Simulation summary

Formula; Symmetry; System; expt.; Functional; Result
Ba1 S2 Zr1; R3̄m, No. 166; +2.25% uniaxial strain along [1-100], other dimensions held; -; GGA-PBE; "average distance from each atom to its closest neighbor 2.784 Å; d_min(S–first shell) 2.675 Å; distance from S to its farthest first-shell neighbor 2.704 Å"
Ti2Nb3N5; C2/m; -1% uniaxial strain along [100]; -; PET-MAD-S 1.6 (machine-learned potential); "strain energy per atom 0.790 meV per atom; axial stress under uniaxial loading (tensile positive) -2.440 GPa"
Cd1 Mg1 S1 Se1; Pmm2, No. 25; -; -; r²SCAN; average volume per atom 25.7 Å^3/atom
AlAgCu; Imma; -; -; PET-MAD-S 1.6 (machine-learned potential); average volume per atom 15.5 Å^3/atom
Ga2 In1 N3; I4̄m2, No. 119; -1% biaxial strain in the (001) plane; -; GFN1-xTB (tight binding); average volume per atom 14.1 Å^3/atom
aluminum monoxycarbide (Al₂CO); Ima2, No. 46; -; -; PBE+D3(BJ); relative energy E_rel (reference: R3m ordering) -67.90 meV per atom
HfGeSiO6; P2; -; -; mBJ; average electron effective mass 1.33 m_0
TiO2; P3221; -; TiO2 (P42/mnm): volume 10.41 Å³/atom (diffraction); SevenNet-0 (machine-learned potential); average volume per atom 20.1 Å^3/atom